{"compound": "CaAs", "space_group": "P-62m", "method": "r2SCAN", "mean atomic volume [Å3/atom]": 26, "measured": "volume = 26.39 Å³/atom (diffraction)"}
{"compound": "HfTiGe", "space_group": "P-62m", "system": "ε_[11-20] = +2%, uniaxial", "method": "r2SCAN", "mean atomic volume [Å3/atom]": 18}
{"compound": "2H delafossite AgAlO2", "system": "+2.4% isotropic strain within the (11-20) plane", "method": "TPSS", "mean atomic volume [Å3/atom]": 12, "measured": "unstrained AgAlO2 (P63/mmc): volume = 11.09 Å³/atom (diffraction)"}
{"compound": "GeSiCSn", "space_group": "I2_12_12_1", "method": "PET-MAD-S 1.6 (machine-learned potential)", "mean atomic volume [Å3/atom]": 18}